First-principles data

Formula & Symmetry & Case & Theory & Remark & Result & expt. \\
\hline
Ir7Al intermetallic & No. 225 & - & r²SCAN, at 300 K with vibrations & - & vibrationally corrected r²SCAN volume at 300 K 14.21 Å³ per atom & - \\
Tl2GeS4 & No. 14 & - & r²SCAN+rVV10 & - & calculated density 5.42 g cm⁻³; E_compound − E_competing phases 29 meV/atom; cohesive energy (E_coh) 3.41 eV per atom & - \\
lithium bismuth tin sulfide (LiBiSnS4) & No. 126 & - & r²SCAN+rVV10 & - & formation energy -0.62 eV per atom & - \\
Ca5Hg7O12 & C2/c & - & r²SCAN0 & - & computed minimum vertical gap between the valence and conduction bands 3.81 eV; calculated density 7.29 g cm⁻³; E_compound − E_competing phases 28 meV/atom & - \\
TaMoNiBe3 intermetallic & No. 160 & (02-21) surface, non-spin-polarized & r2SCAN & - & surface energy σ 2.79 J/m^2 & - \\
YAlS3 & Ama2 & - & r²SCAN+rVV10 & - & volume 25.3 Å³ per atom & - \\
ScNbB4 & P6/mmm & (10-13) surface & r2SCAN & - & surface energy σ 3.13 J/m^2 & - \\
zinc hexafluorostannate & No. 148 & - & DD-r²SCANH with spin-orbit coupling & - & computed energy gap 9.95 eV & - \\
AlV3O6F2 & No. 25 & - & r²SCAN+U & - & incompressibility 157 GPa & - \\
La3Ga2AlCr2O12 & No. 1 & - & r2SCAN & without scattering by spins & κ_lat along the a axis at 300 K from the phonon Boltzmann equation in r2SCAN 3.83 W/mK; b-axis κl at T = 300 K obtained by solving the BTE with the r²SCAN functional 4.01 W/mK; lattice thermal conductivity κL in the c direction at 300 K from the phonon BTE with the r2SCAN functional 3.81 W/mK; isotropic average of the lattice thermal conductivity tensor at 300 K without isotopic disorder (phonon Boltzmann equation, r2SCAN meta-GGA) 3.90 W/mK; max. principal κL (300 K, BTE, r2SCAN) 4.25 W/mK & - \\
TiTaOs4AlSi & No. 123 & temperature: 300 & Boltzmann equation in the hybrid HSE06 & - & direction-averaged lattice thermal conductivity κ_lat at 300 K from the HSE06 phonon BTE 20.94 W/mK; HSE06 Boltzmann-transport lattice thermal conductivity κl along the poorest-conducting direction at 300 K 20.05 W/mK; HSE06 Boltzmann-transport lattice thermal conductivity anisotropy (highest/lowest direction) at 300 K 1.07; HSE06 mean relative line width of the phonon modes at 300 K from the Peierls-Boltzmann equation 0.40 %; proportion of lattice thermal conductivity due to interband phonon tunnelling at 300 K (Boltzmann transport, HSE06) 0.52 % & - \\
ordered Mg0.5Hg0.5Te & No. 122 & temperature: 300 & r²SCAN+rVV10 & - & max. principal κL (300 K, BTE, r2SCAN) 0.73 W/mK; isotropic average of the lattice thermal conductivity tensor at 300 K without isotopic disorder (phonon Boltzmann equation, r2SCAN meta-GGA) 0.71 W/mK; τ_4ph⁻¹/τ_tot⁻¹ for heat-carrying modes (r2SCAN-BTE, T = 300 K) 33.0 %; phonon mean free path at which the normalized cumulative κL reaches 0.5 (BTE with r2SCAN, T = 300 K) 29.9 nm; κ_lat along the a axis at 300 K from the phonon Boltzmann equation in r2SCAN 0.69 W/mK; b-axis κl at T = 300 K obtained by solving the BTE with the r²SCAN functional 0.69 W/mK & - \\
nitrosyl hexafluorophosphate & No. 4 & - & r²SCAN+rVV10 & - & incompressibility 22 GPa & - \\
barium manganese oxide (Ba2MnO3) & No. 15 & temperature: 300 & Boltzmann equation in PET-OMat, on a structure that the potential relaxed and DFT didn't & - & Tr(κL)/3 at 300 K (BTE, ML interatomic potential) 1.26 W/mK; lattice thermal conductivity (LTC) along the highest-LTC direction, MLFF-based BTE, 300 K 1.44 W/mK; lattice thermal conductivity along the least conductive direction at 300 K (BTE, machine-learned potential) 1.13 W/mK; highest-to-lowest directional ratio of lattice thermal conductivity κl at 300 K obtained by solving the BTE with a machine learning potential (MLP) 1.27; average lattice thermal conductivity without isotope scattering at 300 K from the Boltzmann transport equation with a machine-learned interatomic potential 1.26 W/mK; avg. phonon linewidth/frequency (300 K, BTE, ML potential) 6.10 % & - \\
magnesium gallium niobium oxide (Mg2GaNbO6) & No. 146 & - & r2SCAN & - & calculated density 4.85 g cm⁻³; E_compound − E_competing phases 44 meV/atom; cohesive energy (E_coh) 5.72 eV per atom & - \\
lithium nickel silicide (LiNiSi) & No. 62 & - & r2SCAN & - & formation energy -0.44 eV per atom & - \\
Zn8Si18O41(BO3)2 & No. 1 & - & r2SCAN & - & clamped-ion dielectric permittivity ε(∞) 2.47; frequency of the lowest Γ-point optical mode 28 cm^-1; highest optical phonon frequency for q → 0 including the nonanalytic term 1446 cm^-1 & - \\
Pd5CuHg3 intermetallic & No. 107 & spin-orbit: if heavy & Ziman's formula (on r²SCAN's electron-phonon coupling, with PBEsol's spin-orbit correction) & - & r2SCAN phonon-limited temperature coefficient of resistivity α at 300 K with any correction for spin-orbit coupling 0.348 % per K & - \\
Ca(OF2)2(PF6)2 & No. 2 & - & BSE on r²SCAN & - & oxygen K-edge XANES linear dichroic signal 24.02 Mb; redshift of the first oxygen K-edge peak from the conduction band onset by the Bethe-Salpeter equation 9.1 eV & - \\
AlS & P63/mmc & - & r2SCAN & - & incompressibility 25 GPa & - \\
Li2NbN2 & P-3m1 & - & r²SCAN+D4 & - & volume 9.2 Å³ per atom & - \\
LaZnAlP2O & P63mc & - & HSE06 & - & computed energy gap 2.20 eV & - \\
potassium cuprate(III) & No. 12 & - & r²SCAN+U & - & volume 14.7 Å³ per atom & KCuO2 (Cmcm): volume 17.33 Å³/atom (diffraction) \\
Hf3Zr3N8 & Pmmn & (010) surface & r2SCAN & - & ionisation energy 5.26 eV & - \\
rock-salt lanthanum monotelluride & No. 225 & - & r²SCAN+rVV10 & - & formation energy -1.84 eV per atom & formation enthalpy -279.2 kJ/mol (298 K, Knudsen effusion mass spectrometry) \\
cobalt nickel boride (CoNiB2) & No. 38 & - & r2SCAN & - & total magnetic moment per atom 0.00 Bohr magnetons per atom & - \\
magnesium boronitride & No. 194 & - & r²SCAN+rVV10 & - & total magnetic moment per atom 0.00 Bohr magnetons per atom & - \\
Pb2HfGeO6 & No. 160 & - & r2SCAN & - & formation energy -2.16 eV per atom & - \\
CuTeCl5 & No. 2 & - & r²SCAN's bands fitted to HSE06's (with spin-orbit coupling) & - & band gap used in the calculation (HSE06 with spin-orbit coupling) 2.16 eV & - \\
PtGeTe & No. 29 & temperature: 600, bands: hse06, carriers: holes, doping: 19 & AMSET without the carriers' screening of phonons (r²SCAN's bands fitted to HSE06's, with spin-orbit coupling) & - & ratio of POP to total scattering rate for holes in the pristine crystal at T = 600 K 72 %; Fröhlich scattering rate for holes in the pristine material at 600 K 19.3 per ps; AMSET-predicted p-type electrical conductivity at a carrier density of 10¹⁹ cm⁻³ and T = 600 K 310 S/cm; AMSET-predicted Seebeck coefficient α at nh = 10¹⁹ cm⁻³ and T = 600 K 332 μV K⁻¹ & - \\
titanium silver boride (Ti2Ag5B2) & No. 164 & spin-orbit: if heavy & r2SCAN & - & smallest principal value of the phonon-limited resistivity tensor at 300 K 8.02 μΩ cm; maximum-to-minimum directional resistivity ratio 6.08; ρph(77 K) from Ziman's formula (r2SCAN, with any SOC correction) 1.57 μΩ cm; r2SCAN phonon-limited temperature coefficient of resistivity α at 300 K with any correction for spin-orbit coupling 0.388 % per K; r2SCAN Drude scattering time τ of electrons at 300 K, including any SOC correction 23.1 fs; r²SCAN intraband plasma frequency with spin-orbit coupling correction, if any 4.36 eV & - \\
Er4HfAs2Se2S & No. 71 & - & r²SCAN+rVV10 & - & modulus of rigidity 50 GPa; modulus of elasticity 129 GPa & - \\